First-principles data

[Boltzmann equation in r2SCAN] HfTa8Pt8AuGa9 (P31m, no. 157), temperature: 300: mean lattice thermal conductivity in r2SCAN at 300 K = 19.1 W/(m K), lattice thermal conductivity in its worst direction at 300 K by the Boltzmann equation in r2SCAN = 18.98 W/(m K), ratio of the best direction's lattice thermal conductivity to the worst's at 300 K by the Boltzmann equation in r2SCAN = 1.02, mean width of the phonons, as a share of their frequency, at 300 K by the Boltzmann equation in r2SCAN = 0.30 %
[r2SCAN] Hg2Zn (Pnnm): energy of formation = 0.09 eV per atom
[r2SCAN+rVV10] NF3·HF (Cm): density = 2.11 g/cm³, energy above competing phases = 55 meV/atom, cohesive energy = 2.67 eV/atom
[r2SCAN+rVV10] MgTi4S7 (P-3m1, no. 164) (remark: the magnetic order is undecided): largest atomic moment = 0.70 μB, magnetisation = 0.00 T, size of the spin polarisation at Fermi level = 0.00 %, lead of parallel spins over the best other order = -3 meV per magnetic atom
[r2SCAN] CaTeO3 (P63mc, no. 186): net moment = 0.00 μB per atom
[r2SCAN] ordered Sn0.25Ge0.5Si0.25(111) surface (I-42d, no. 122) (remark: may be polar): surface energy = 1.13 J/m²
[r2SCAN+rVV10] SiS2F12 (P-3, no. 147): density = 2.62 g/cm³, energy above competing phases = 21 meV/atom, cohesive energy = 3.77 eV/atom
[r2SCAN] Li2LuYFe2H12 (P-4m2, no. 115): energy of formation = -0.53 eV per atom
[r2SCANh] BaTaNbO6 (P-3): electronic permittivity = 3.66, lowest optical vibration at Γ = 33 cm⁻¹, highest vibration at Γ, with the longitudinal shift = 809 cm⁻¹
[r2SCAN] Ca3Co2O6 (R-3c): shear modulus = 66 GPa, Young's modulus = 171 GPa
[r2SCAN] Pb3BiNiNb3O13 (P1, no. 1): largest atomic moment = 1.64 μB, magnetisation = 0.00 T, lead of parallel spins over the best other order = -7 meV per magnetic atom
[HSE06] ThAl4C4 (P-3m1, no. 164): computed least direct gap = 0.98 eV
[PBEsol] VCrAlB2 (Cmcm): bulk modulus = 224 GPa
[r2SCAN] V3O4 (I4132, no. 214): computed least direct gap = 0.14 eV
[HSE06] BeP2 (P21/c): volume = 16.1 Å³ per atom
[r2SCAN] Nd2PdPtO5 (Pm), temperature: 300: lattice thermal conductivity in its best direction at 300 K by the Boltzmann equation in r2SCAN = 8.25 W/(m K), mean lattice thermal conductivity with one isotope of each element at 300 K by the Boltzmann equation in r2SCAN = 7.00 W/(m K), share of the heat-carrying phonons' scattering that is by four-phonon collisions at 300 K by the Boltzmann equation in r2SCAN = 4.6 %, free path beyond which half of the heat is carried at 300 K by the Boltzmann equation in r2SCAN = 68.1 nm, lattice thermal conductivity along a at 300 K by the Boltzmann equation in r2SCAN = 6.01 W/(m K), lattice thermal conductivity along b at 300 K by the Boltzmann equation in r2SCAN = 8.25 W/(m K)
[r2SCAN] TiTa5B12 (P6/mmm): bulk modulus = 309 GPa
[r2SCAN] AlS (P63/mmc, no. 194): energy of formation = -1.02 eV per atom
[r2SCAN+U] CoRh2O4 (Imma, no. 74): energy of formation = -0.91 eV per atom
[r2SCAN+U] LiFeTi2O6 (R3, no. 146): bulk modulus = 164 GPa
[r2SCAN+rVV10] half-Heusler TaIrSn: bulk modulus = 203 GPa
[r2SCAN+rVV10] AgRh2Ir3Sb4Se8 (P-3, no. 147): shear modulus = 68 GPa, Young's modulus = 172 GPa
[r2SCAN+U] CuMnO2 (C2/m, no. 12): volume = 11.6 Å³ per atom [measured: volume 11.38 Å³/atom (diffraction)]
[r2SCAN] MoTe2 (P63/mmc, no. 194), carriers: holes, per-atom: 0.1: superconducting temperature with 0.1 holes per atom in r2SCAN = 11.2 K, superconducting temperature by anisotropic theory with 0.1 holes per atom in r2SCAN = 12.6 K, electron-phonon coupling λ with 0.1 holes per atom in r2SCAN = 1.57, logarithmic mean energy of the phonons that couple with 0.1 holes per atom in r2SCAN = 7.5 meV [measured: MoTe2 (Td, Pmn21): superconducting temperature 0.5 K (exfoliated trilayer)]
[r2SCAN] NaCa2PbSe3Br(021) surface (Pmmm, no. 47): surface energy = 0.39 J/m²
[r2SCAN+rVV10] Cs2CdGeO4 (Pca21, no. 29): volume = 19.2 Å³ per atom
[r2SCAN] Mo3C2 (Pmn21): spread of the superconducting gap over the Fermi surface in r2SCAN = 35 %, coherence length without defects in r2SCAN = 45 nm, London penetration depth without defects in r2SCAN = 63 nm, product of λ and the phonons' mean square energy in r2SCAN = 948 meV², logarithmic mean energy of the phonons that couple in r2SCAN = 26.5 meV
[Boltzmann equation in the hybrid HSE06] TlCuCd2Sb2Se4S2 (I-42m, no. 121), temperature: 300: mean lattice thermal conductivity at 300 K by the Boltzmann equation in HSE06 = 0.28 W/(m K), lattice thermal conductivity in its worst direction at 300 K by the Boltzmann equation in HSE06 = 0.27 W/(m K), ratio of the best direction's lattice thermal conductivity to the worst's at 300 K by the Boltzmann equation in HSE06 = 1.15, mean width of the phonons, as a share of their frequency, in HSE06 at 300 K = 6.7 %, share of the lattice thermal conductivity that is tunnelling between modes in HSE06 at 300 K = 54 %
[r2SCAN] V2BC (Cmcm, no. 63): energy of formation = -0.72 eV per atom
[r2SCAN] Cs2Ga2O(AsO4)2 (P-1): shear modulus = 14 GPa, Young's modulus = 37 GPa
[r2SCAN] Ta9WGa6C2 (P312, no. 149): shear modulus = 134 GPa, Young's modulus = 333 GPa
[HSE06] K4ZnGa12Sb4P6 (I-43m): computed band gap = 1.34 eV